Computed values

compound; symmetry; case; functional; remark; result; experiment
(100) Ca₂GeP₂ surface; #36; 3.8-Å-thick slab; WC; -; CBM depth below vacuum 0.8 eV; -
MgZn2O3; Amm2; Mn substituting for Zn (site 3 of 4), 1 in 8; SOGGA11-X; doubtful; calculated largest energy gap near the Fermi level 3.939 eV; MgZn2O3 (alloy, P63mc): band gap 3.99 eV (film, optical transmission)
GeSbSe; C2/m; -; rev-vdW-DF2; -; ΔH_f -0.1 eV per atom; -
(010) intermetallic Ca₃Zn surface; #62; 14.9-Å-thick slab; DFT-HSE06; -; density of states within about 0.2 eV of the Fermi energy 0.833 states/eV per atom; -
Zr3NiIrPdAl3; P-6; -; DFT-r2SCAN; -; "density of states within about 0.4 eV of the Fermi energy 0.426 states/eV per atom; mixing energy relative to Zr₃Ir₂PdAl₃ and Zr₃Ni₂PdAl₃ in the P6̄2m structure -6.911 meV per atom"; -
HfCs₂Br₂Cl₃I; #42; -; PET-OMat-S+D3(BJ) (machine-learned potential); -; bulk elastic modulus 11 GPa; -
Al₃Ga₅N₆P₂; #8; C atom occupying a P lattice site (C_{P}) (next to 3 Al and 1 Ga), 1 in every 4 substituted; HISS; -; density of states within about 0.4 eV of the Fermi energy 0.051 states/eV per atom; -
NbAu2Zn3; P4/mmm; (101) surface, 11.1 Å film; SOGGA; doubtful: it includes the strain energy of another functional's geometry; γ_surf 1.6 J/m^2; -
Mn₂LaBSi₂; #123; neutral Si on the B site (Si_{B}), 24-atom supercell; PBEsol+DMFT; -; "max. long-lived d moment (PM state) 0.838 μ_B; max. instantaneous d moment 2.008 μ_B"; -
intermetallic Au₂Sn; #139; -; DFT-PBEsol; -; ΔH_f -0.1 eV per atom; -
Ta₂Ti₂Ge₃Si₅; #5; neutral Ti vacancy (V_{Ti}) (next to 4 Ge, 6 Si and 4 Ta), 24-atom supercell; r2SCAN+SOC; -; density of states within about 0.4 eV of the Fermi energy 0.288 states/eV per atom; -
titanium gallium carbide (Ti₆Ga₂C); #225; Zn atom occupying a Ga lattice site (Zn_{Ga}), 1 in every 8 substituted; optPBE-vdW; -; "density of states within about 0.4 eV of the Fermi energy 1.084 states/eV per atom; total spin magnetic moment of the cell 8.667 μ_B; maximum atom-resolved spin moment 0.261 μ_B"; -
Sc2PbZrO6; R3; neutral Zr-on-Sc antisite (site 1 of 2), 70-atom cell; DFT-r2SCAN; -; "calculated largest energy gap near the Fermi level 2.629 eV; calculated energy of the lowest unoccupied state relative to the highest occupied state 0.825 eV"; -
calcium palladium fluoride (CaPdF₄); #140; Bi atom occupying a Ca lattice site (Bi_{Ca}), 1 in every 4 substituted; vdW-DF-C09; -; "calculated largest energy gap near the Fermi level 1.586 eV; calculated energy of the lowest unoccupied state relative to the highest occupied state 0.000 eV"; -
(110) intermetallic Hf₅Fe₄Pd surface; #123; 8.7-Å-thick slab; DFT-r2SCAN; -; density of states within about 0.2 eV of the Fermi energy 0.778 states/eV per atom; -
InSnSb; R3m; (11-20) surface, 6.3 Å film; mBEEF; doubtful: it includes the strain energy of another functional's geometry; γ_surf 0.3 J/m^2; -